Q: What does r²SCAN+rVV10 give for MoVSe4 in P-6m2 (on the lattice of MoVS4)?
A: The mean nearest-neighbour distance is 2.463 Å and the average distance from the Se site to its 3 nearest neighbors is 2.463 Å.

Q: What does BLYP give for orthorhombic CaO2 in Pna21 ((001) plane strained biaxially by -3%, remaining dimensions unchanged)?
A: The strain-induced change in total energy is 16.27 meV per atom and the average in-plane stress (tensile positive) is -6.911 GPa.

Task: estimate the hybrid DFT (HSE06) result for orthorhombic HfAg in Pmma.
Answer: density of states N(E) averaged over approximately E_F ± 0.2 eV 0.781 states/eV per atom and mean carrier speed at the Fermi energy 4.178 10⁵ m/s

Task: estimate the hybrid DFT (HSE06) result for orthorhombic MoNi5 in Cmmm.
Answer: cell volume per atom 11.2 A^3/atom

Task: estimate the r²SCAN+rVV10 result for Al3Ni2 in Immm (-2% biaxial strain in the (100) plane).
Answer: cell volume per atom 12.7 A^3/atom

Task: estimate the DD-RSH-CAM+SOC result for orthorhombic ordered LaBr2I0.5Cl0.5 in Amm2.
Answer: theoretical band-gap energy 4.18 eV

Q: What does DFT (PBEsol) give for hexagonal ordered Mg0.5Zn0.5S0.5Se0.5 in P63mc (P = 2 GPa)?
A: The theoretical band-gap energy is 2.03 eV.

Task: estimate the DFT (r2SCAN) result for tetragonal Sc2HfNbO in P4/mmm.
Answer: a 4.360 Å, crystallographic density D_x 7.253 g/cm^3 and mean nearest-neighbour distance 2.379 Å

Q: What does evGW0@r²SCAN give for rhombohedral ordered Sc0.5In0.25Al0.25N in R3m?
A: The theoretical band-gap energy is 2.16 eV.

Task: estimate the DFT (LDA) result for trigonal InGa5N5Sb in P3m1.
Answer: density of states N(E) averaged over approximately E_F ± 0.4 eV 0.129 states/eV per atom

Q: What does DFT (PBEsol) give for monoclinic In3AlN3As in Cm?
A: The cell volume per atom is 16.5 A^3/atom.

Q: What does DFT (PBEsol) give for KTaF6 in Fm-3m (remark: doubtful: two programs disagree under PBEsol)?
A: The lowest zone-center optical phonon frequency (negative if imaginary) is 22.02 cm-1.

Task: estimate the DFT (r2SCAN) result for tetragonal NaCd2AlS4 in I-42m.
Answer: electron band mass 0.23 m₀

Task: estimate the HSE12s result for Ni2CuIn in P4/mmm (on the lattice of Pd2CuIn).
Answer: magnetic moment 0.49 μB/atom

Q: What does DFT (r2SCAN) give for tetragonal ordered Nb2.5Ta0.5Ir in P-4m2?
A: The density of states N(E) averaged over approximately E_F ± 0.2 eV is 0.533 states/eV per atom.

Task: estimate the DFT (LDA) result for orthorhombic ordered Hg0.4Zn0.6S0.8Se0.2 in Imm2.
Answer: theoretical band-gap energy 0.44 eV

Task: estimate the AM05 result for monoclinic SrTiF5 in C2/c.
Answer: maximum spin magnetic moment on a single atom 0.922 μB

Q: What does DFT (PBEsol) give for rhombohedral MgGeSe2 in R-3m?
A: The formation energy is -0.71 eV per atom.

Q: What does AM05 give for tetragonal CaRu2SiP in I4mm?
A: The theoretical band-gap energy is 0.00 eV.

Task: estimate the hybrid DFT (HSE06) result for orthorhombic LaYPt2 in Amm2.
Answer: density of states N(E) averaged over approximately E_F ± 0.2 eV 0.575 states/eV per atom and mean carrier speed at the Fermi energy 5.383 10⁵ m/s

Task: estimate the PET-OMat-S (machine-learned potential) result for tetragonal Cu2MgO4 in I41/amd.
Answer: cell volume per atom 11.9 A^3/atom

Task: estimate the PBEsol+SOC result for rhombohedral Y2ZnFe3 in R-3m.
Answer: density of states N(E) averaged over approximately E_F ± 0.2 eV 0.986 states/eV per atom, maximum spin magnetic moment on a single atom 1.639 μB and largest single-atom μ_orb (magnitude) 0.053 μB

Task: estimate the GW (G0W0@HSE06) result for RbLiCd3O4 in Cm (+1% uniaxial strain along [010], other dimensions held).
Answer: theoretical band-gap energy 2.30 eV

Task: estimate the DFT (PBEsol) result for Zr2MgAl in Cmmm (on the lattice of Zr2ZnAl).
Answer: mean nearest-neighbour distance 2.929 Å and average distance from the Mg site to its 12 nearest neighbors 2.959 Å

Q: What does DFT (PBEsol) give for rhombohedral KAsO3 in R-3 (remark: without LO-TO splitting)?
A: The highest Γ-point phonon frequency is 712 cm-1.

Q: What does DFT (r2SCAN) give for trigonal ordered Ta0.5Nb1.5CSb in P3m1?
A: The crystallographic density D_x is 9.480 g/cm^3, the mean nearest-neighbour distance is 2.395 Å, the a is 3.383 Å, the unit cell dimension c is 12.85 Å and the average distance from the Sb site to its 6 nearest neighbors is 2.890 Å.

Q: What does MS1 give for monoclinic BaN2 in C2/c?
A: The theoretical band-gap energy is 0.00 eV.

Task: estimate the hybrid DFT (HSE06) result for W2VSi2Ge in Cmmm (on the lattice of Ti2VSi2Ge).
Answer: density of states N(E) averaged over approximately E_F ± 0.2 eV 0.498 states/eV per atom

Q: What does DFT (PBEsol) give for orthorhombic RbAgNa2SeS in Imm2?
A: The electron band mass is 0.12 m₀.

Q: What does DFT (PBEsol) give for monoclinic Mg4TaVAs6 in Cm (remark: without LO-TO splitting)?
A: The highest Γ-point phonon frequency is 352 cm-1.

Q: What does mBEEF give for NbPt2S2Se4 in P3m1?
A: The theoretical band-gap energy is 0.00 eV.

As measured, unstrained BP (F-43m) has a refractive index of 2.98 (single crystal, Brewster angle at 778 nm). As measured, unstrained BP (zinc-blende, F-43m) has an electronic permittivity of 8.2. As measured, unstrained BP (zincblende, F-43m) has a thermal conductivity of 4.6 W/(cm K), or 460 W/(m K).
Q: What does DFT (PBEsol) give for zinc-blende BP in F-43m (shear strain of +3% between the [001] and [110] directions)?
A: The lowest zone-center optical phonon frequency (negative if imaginary) is 794.1 cm-1, the mean electronic dielectric constant ε_∞ is 9.359, the mean κ_lat (T = 300 K) is 483.1 W/m·K, the average κ_L at 300 K (isotopically pure) is 542.3 W/m·K and the directionally averaged long-wavelength refractive index is 3.059.